Calculated properties

| crystal | symmetry | system | experiment | functional | calculated lowest direct band-gap energy E_dir [eV] |
|---|---|---|---|---|---|
| BaAg2SnSe4 | I222 | (001) surface, 4.3 Å film | - | HSE06@PBE | 2.568 |
| Ga₃P₂As (010) | Imm2, No. 44 | thickness t = 11.8 Å | - | HSE06@PBE | 2.015 |
| orthorhombic germanium monosulfide | Pnma, No. 62 | nanosheet, layer count 1 | bulk GeS (Pnma): smallest direct gap = 1.7 eV (single crystal, 20 K, photoreflectance) | rev-vdW-DF2 | 1.662 |
| Al₂GaP₂As (010) | Imm2, No. 44 | thickness t = 7.8 Å | - | r2SCAN+D3(BJ) | 2.037 |